First-principles data

## hexagonal MoGe in P6̄m2, hexagonal
DFT (LDA) results
calculated Eg: 0.0 eV

## α-Hf
DFT-PBE results
remark: without LO-TO splitting
highest Γ-point phonon frequency: 96 1/cm

## tetragonal ordered Sc₀.₅Ga₀.₅N in P4̄m2, tetragonal, at the lattice parameters of ScAlN₂
HSEsol results
calculated lowest direct bandgap: 4.265 eV

## 2H delafossite AgInO₂
DFT-PBEsol results
elastic stiffness c33: 316.8 GPa
elastic stiffness c44: 11.51 GPa
Voigt-Reuss-Hill Poisson ratio ν_VRH: 0.382

## carobbiite (KF)
DFT (LDA) results
cell volume per atom: 17 Å³ per atom
experiment: volume 19.11 Å³/atom (diffraction)

## LiF, external pressure of 3 GPa
DFT-HSE06 results
calculated lowest direct bandgap: 11.97 eV
experiment: LiF (Fm-3m) at ambient pressure: band gap 14.2 eV

## A15 Nb₃Ir
DFT-r2SCAN results
mean density of states in a window of roughly ±0.2 eV centred on EF: 0.556 states/eV per atom

## tetragonal YGaN₂ in P4̄m2, tetragonal
DFT-PBEsol results
electron effective mass: 0.22 m₀

## trigonal AgCuGa in P3m1, trigonal
optB88-vdW results
ΔEf: 0.0 eV atom⁻¹

## tetragonal rutile SnO₂, (001) in-plane biaxial strain of -1.5%
revPBE+D3(BJ) results
harmonic mean of the directional hole effective masses: 1.480 m₀
E_strained − E_unstrained: 4.755 meV/atom
average in-plane stress (tensile positive): -4.027 GPa

## NaTl-type LiGa
DFT-PBE results
lowest zone-centre optic mode frequency (negative when imaginary): 163.9 1/cm

## cubic GaB₃As₄ in P4̄3m, cubic
PBE+D4 results
cell volume per atom: 16 Å³ per atom